Computed values

| Formula | Space group | Case | Functional | Remark | Result | experiment |
|---|---|---|---|---|---|---|
| Zr₂Se₃Te | C2/m | uniaxially strained by +1.5% along [010] | rev-vdW-DF2 | - | V/N 26.7 Å³/atom | - |
| chalcopyrite AgAlS₂ | - | - | B1WC | - | calculated E_g^dir 3.033 eV | band gap 3.13 eV (single crystal, room-temperature gap) |
| Sr₂SnI₆ | R3̄m | - | r²SCAN | - | electron effective mass m* 0.43 m0 | - |
| MgMn2Hg2Te5 | Cm | spins ferromagnetic | BEEF-vdW | - | net magnetization 1.00 μ_B/atom | - |
| ReFe6Ge6 | P6/mmm | - | GGA-PBEsol | - | net magnetization 0.60 μ_B/atom | - |
| GaAl₄As₅ | I4̄m2 | uniaxially strained by +2% along [110], zero transverse strain | HSE | - | calculated E_g^dir 2.082 eV; hole eff. mass (directional harmonic avg.) 0.241 m0; E_strain 2.984 meV per atom; uniaxial stress (tension positive) 2.269 GPa | - |
| Sr₂LuNbO₆ | C2/m | - | HSE | - | calculated E_g^dir 4.861 eV | - |
| ZnLuAlTe₄ | I4̄ | - | r²SCAN | - | V/N 34.7 Å³/atom | - |
| C₂₃H₁₂F₃NO₆Se₄ | P1̄ | - | MS-B86bl | - | calculated VBM–CBM gap 1.27 eV | - |
| Ti₃MoCoAl₅ | P4mm | - | N12 | - | density of electronic states g(E) within roughly 0.2 eV on either side of the Fermi level 0.802 states/eV per atom | - |
| Pt₃Ti₂CuAl₆ | Cmmm | - | PET-OMat-S (machine-learned potential) | - | V/N 14.9 Å³/atom | - |
| Fe₂Ti₃O₈ | C2/m | - | GGA-PBEsol | - | E_f -2.43 eV per atom | - |
| SnSiGe₂ | Pmm2 | - | MACE-MPA-0 (machine-learned potential) | - | Debye temperature Θ_D from the average sound velocity 269.4 K | - |
| V₅MnCo₄ | P4/mmm | - | r²SCAN | doubtful | mass density 7.569 g cm⁻³; mean nearest-neighbour (NN) spacing 2.491 Å; unit-cell edge length a 2.884 Å; c-axis lattice parameter 14.38 Å; mean bond length between the Co site and its 8 nearest neighbours 2.500 Å | - |
| hawleyite (CdS) | - | shear strain of +0.75% between the [110] and [001] directions | r²SCAN | - | hole eff. mass (directional harmonic avg.) 0.351 m0; E_strain 0.116 meV per atom; σ_shear 0.194 GPa | unstrained CdS (wurtzite, zincblende): hole mass 0.8 m_e (300 K) |
| Ca2Cu6P5 | I4/mmm | -2.4% biaxial strain in the (001) plane | r²SCAN | - | (001) out-of-plane strain 2.248 % | - |
| IrTeF | P3m1 | - | PET-MAD-S 1.6+D3(BJ) (machine-learned potential) | without LO-TO splitting | maximum zone-center phonon frequency (no LO-TO splitting) 270 1/cm | - |
| NaNi₂In₂ | C2/m | in the SrNi₂In₂ lattice | HSE | - | calculated VBM–CBM gap 0.00 eV | - |
| wurtzite CdSe | P6₃mc | - | HSE | - | V/N 29.0 Å³/atom | volume 28.05 Å³/atom (diffraction) |
| USrO4 | R-3m | - | LDA | - | hole eff. mass (directional harmonic avg.) 1.479 m0 | - |
| CoNi₄Fe₃ | I4/mmm | - | MACE-MPA-0 (machine-learned potential) | - | B_0 196 GPa | - |
| Ti₅Si | R32 | P = 5 GPa | LAK | - | density of electronic states g(E) within roughly 0.2 eV on either side of the Fermi level 0.697 states/eV per atom | - |
| Co₂Ni₃Al₃ | P4/mmm | - | HSE | - | calculated VBM–CBM gap 0.00 eV | - |
| Cr₃Rh₄ | I4/mmm | - | LDA | - | calculated VBM–CBM gap 0.00 eV | - |
| Pd₇Al | I4/mmm | - | SevenNet-l3i5 (machine-learned potential) | - | lowest zone-centre optic mode frequency (negative when imaginary) 89.73 1/cm | - |
| MnGeTe4 | C2/m | - | rVV10 | - | net magnetization 0.39 μ_B/atom | - |
| CuNiAgIn | Pmm2 | - | SevenNet-0 (machine-learned potential) | - | E_f 0.01 eV per atom | - |
| C₅H₅NO | P4₁2₁2 | P = 6 GPa | MS1 | - | hole eff. mass (directional harmonic avg.) 2.517 m0 | - |
| Ba5Sn | P4/mmm | - | optPBE-vdW | - | density of electronic states g(E) within roughly 0.2 eV on either side of the Fermi level 1.507 states/eV per atom | - |
| SiC | P3m1 | uniaxially strained by -1% along [11̄00] | GFN1-xTB (tight binding) | - | hole eff. mass (directional harmonic avg.) 0.965 m0; E_strain 1.249 meV per atom; uniaxial stress (tension positive) -3.544 GPa | unstrained SiC (alpha, wurtzite, P63mc): hole mass 1 m_e (300 K) |
| CeFeGa₂ | Cmcm | - | HSE | doubtful: it relaxed to a cell whose proportions differ from the given one's by over 8% | V/N 17.6 Å³/atom | - |
| Zr₃C₂N | Immm | - | OFR2 | - | V/N 12.6 Å³/atom | - |